Computed values

We ran PBE+D3(BJ) on MoReSn2S8 (P3m1) ([11-20] axis strained uniaxially by -1.2%) and found that its lattice parameter a is 3.397 Å, its lattice parameter c is 23.60 Å, its theoretical density is 5.515 g/cm³, its average nearest-neighbor distance is 2.490 Å, its shortest Re–neighbor distance in the first coordination shell is 2.411 Å and its distance from Re to its farthest first-shell neighbor is 2.419 Å.
We ran WC on rock-salt titanium nitride and found that its volume is 9 Å^3/atom. Experiment gives it a volume of 9.49 Å³/atom (diffraction).
When FeNi7 (Cmmm) is calculated with PET-OMat-S (machine-learned potential), the softest optical mode frequency at q = 0 (negative if unstable) is 139.4 1/cm.
We ran PBEsol on cubic strontium manganite (at the lattice parameters of SrVO3) and found that its largest atomic spin magnetic moment is 2.629 Bohr magnetons. When unstrained SrMnO3 (cubic perovskite, Pm-3m) is measured, the ordered moment is 2.6 μB (for Mn).
We ran PBE on Ti2SnMoS8 (P3m1) and found that its average DOS within approximately ±0.4 eV of the Fermi level is 0.299 states/eV per atom.
When WMoTe4 (Pmma) is calculated with optB88-vdW, the softest optical mode frequency at q = 0 (negative if unstable) is 18.40 1/cm.
We ran revPBE on Cs2VPbI6 (Fm-3m) and found that its electron effective mass m* is 0.61 m_0.
We ran AM05 on a 2D slab of lead(II) oxide (PbO) (biaxial in-plane strain ε = +0.5%) and found that its softest optical mode frequency at q = 0 (negative if unstable) is 78.44 1/cm.
We ran PET-OMAD-S (machine-learned potential) on Hf5Zr2N7 (C2/m) (remark: without LO-TO splitting) and found that its maximum zone-center phonon frequency (no LO-TO splitting) is 565 1/cm.
We ran PBE on ZrSiC2 (P3m1) ([1-100] axis strained uniaxially by +1%) and found that its energy relative to the unstrained structure is 0.911 meV/atom and its uniaxial stress σ (positive in tension) is 2.236 GPa.
When NiWS3Se (P3m1) (at 3 GPa) is calculated with rev-vdW-DF2, the average DOS within approximately ±0.2 eV of the Fermi level is 0.423 states/eV per atom.
When Zr3Ge3N8 (R3) is calculated with PBE (remark: doubtful), the reciprocal of the direction-averaged inverse hole effective mass is 1.361 m_0.
When Ce2ZrO6 (P-3m1) (-0.8% biaxial strain in the (0001) plane) is calculated with HSE06, the calculated E_g (direct) is 3.337 eV.
We ran PBE on ScInYN3 (P-3m1) and found that its single-crystal elastic constant C13 is 83.61 GPa, its single-crystal elastic constant C33 is 335.2 GPa, its single-crystal elastic constant C44 is 94.52 GPa, its Poisson's ratio from the Hill-averaged bulk and shear moduli is 0.239, its isotropic aggregate V_P is 7.130 km/s and its polycrystalline shear wave velocity is 4.175 km/s.
We ran PBE+U on VP3O9 (Cc) and found that its volume is 13 Å^3/atom.
When CaIn2Si2 (P4mm) (+2% biaxial strain in the (001) plane) is calculated with PBE+D3, the energy relative to the unstrained structure is 6.262 meV/atom and the ⟨σ_∥⟩ (tension positive) is 1.791 GPa.
We ran WC on Hg2Zn5S6Se (R3m) (ε_biax = -2.25% in the (0001) plane) and found that its energy relative to the unstrained structure is 7.807 meV/atom and its ⟨σ_∥⟩ (tension positive) is -2.679 GPa.
We ran LAK on HfSi2C3 (P3m1) and found that its volume is 13 Å^3/atom.
We ran PET-OMat-S (machine-learned potential) on ordered Hg0.5Cd0.5S0.75Se0.25 (P3m1) (remark: without LO-TO splitting) and found that its maximum zone-center phonon frequency (no LO-TO splitting) is 270 1/cm.
We ran PBE on NiAs-type molybdenum mononitride (P6_3/mmc) (remark: doubtful) and found that its mean Fermi velocity ⟨v_F⟩ is 3.774 10⁵ m/s.
When Be2MgZn2O5 (Cm) is calculated with GLLB-SC, the reciprocal of the direction-averaged inverse hole effective mass is 1.928 m_0.
We ran rigid-ion Morse (force field) on ordered BaTi0.5Zr0.5O3 (P4/mmm) (uniaxial [100] strain of +2%, laterally clamped) and found that its energy relative to the unstrained structure is 5.071 meV/atom and its uniaxial stress σ (positive in tension) is 5.795 GPa.
When Ga3O4 (Fd-3m) ([001] axis strained uniaxially by +0.8%) is calculated with MACE-MPA-0 (machine-learned potential), the volume is 11 Å^3/atom.
When ScBiMn2O6 (R3) is calculated with PBEsol, the theoretical density is 6.727 g/cm³, the average nearest-neighbor distance is 2.021 Å, the lattice parameter a is 5.333 Å, the lattice parameter c is 13.82 Å and the average nearest-neighbor distance at the 6-coordinate Mn site is 2.008 Å.
We ran PBE on Na2CrFeF6 (C2/m) (-3% (001) biaxial strain, out-of-plane dimension fixed) and found that its spin polarisation in the vicinity of the Fermi level is -10.05 %, its largest atomic spin magnetic moment is 3.266 Bohr magnetons, its energy relative to the unstrained structure is 9.473 meV/atom and its ⟨σ_∥⟩ (tension positive) is -4.271 GPa.
We ran MEAM (force field) on 2H-aluminum nitride (ε_biax = -0.8% in the (10-10) plane) and found that its volume is 10 Å^3/atom. As measured, unstrained AlN (P63mc) has a volume of 10.43 Å³/atom (diffraction).
We ran PBEsol0 on CsHgSb (P6_3/mmc) (remark: doubtful: the step to a band edge, which was taken from another method's bands, may not hold here) and found that its calculated E_g (direct) is 0.676 eV.
When Pb2SSe (P3m1) is calculated with PET-MAD-S 1.6 (machine-learned potential), the volume is 34 Å^3/atom.
When ordered YGa0.5In0.5N2 (Cm) (at the lattice parameters of Y2ScInN4) is calculated with PBE, the calculated E_g (direct) is 0.884 eV.
When Sr2CaHf2O7 (I4mm) is calculated with r2SCAN (remark: doubtful: it includes the strain energy of another functional's geometry), the formation enthalpy is -3.6 eV/atom.
When Sr2TiRuO6 (P4/mmm) (+2.4% biaxial strain in the (001) plane) is calculated with r2SCAN (remark: doubtful), the spin polarisation in the vicinity of the Fermi level is -90.08 % and the largest atomic spin magnetic moment is 1.435 Bohr magnetons.
We ran PBE on NaLaHf2O6 (I-42m) (ε_biax = +2% in the (110) plane) and found that its reciprocal of the direction-averaged inverse hole effective mass is 1.322 m_0, its energy relative to the unstrained structure is 11.11 meV/atom and its ⟨σ_∥⟩ (tension positive) is 6.548 GPa.